According to PET-OMat-S (machine-learned potential), WP [I41md] has a volume of 14.7 Å³/atom. When WP (Pnma) is measured, the volume is 14.39 Å³/atom (diffraction).
According to HSE06 hybrid DFT, CaSnPb3S5 [Imm2] has a volume of 25.6 Å³/atom.
According to PET-OMat-S (machine-learned potential), Cd3HgSe4 [R3m] has a volume of 30.1 Å³/atom.
According to SevenNet-0 (machine-learned potential), GdY3O4F4 [Cm] has a volume of 13.7 Å³/atom.
According to r2SCAN meta-GGA, Zn3CdO4 [Pm-3m] has a volume of 10.7 Å³/atom.
According to HSE06 hybrid DFT, C15 TaV2 [Fd-3m] has a volume of 14.7 Å³/atom. In experiments on it, the volume is 15.29 Å³/atom (diffraction).
According to DFT (PBEsol), Pd3Se2 [R32] (at 10 GPa) has a volume of 17.0 Å³/atom.
At the HSE06 hybrid DFT level, VTaC2 [R-3m] shows a volume of 9.9 Å³/atom.
According to r²SCAN+D3(BJ), InSbSe3 [Cmc21] (-3% uniaxial strain along [100]) has a volume of 26.5 Å³/atom.
According to PET-OMAD-S (machine-learned potential), MgSc2HfN4 [P2/m] has a volume of 11.1 Å³/atom.
At the DFT (PBEsol) level, Cs3Li3Sb2 [R-3m] shows a volume of 38.1 Å³/atom.
At the DFT-LDA level, AlPSe4 [I-4] shows a volume of 24.2 Å³/atom.
According to DFT-LDA, SbP [P-3m1] (remark: doubtful: it relaxed to a cell whose proportions differ from the given one's by over 8%) has a volume of 24.6 Å³/atom.
According to r2SCAN meta-GGA, BaCuAs2 [Cmcm] has a volume of 22.8 Å³/atom.
At the DFT (PBEsol) level, TiO2-B (+1% uniaxial strain along [010]) shows a volume of 11.9 Å³/atom. In the lab, unstrained TiO2 (P42/mnm) shows a volume of 10.39 Å³/atom (diffraction).
At the SevenNet-l3i5 (machine-learned potential) level, Be2HgZnSe4 [Cm] shows a volume of 22.2 Å³/atom.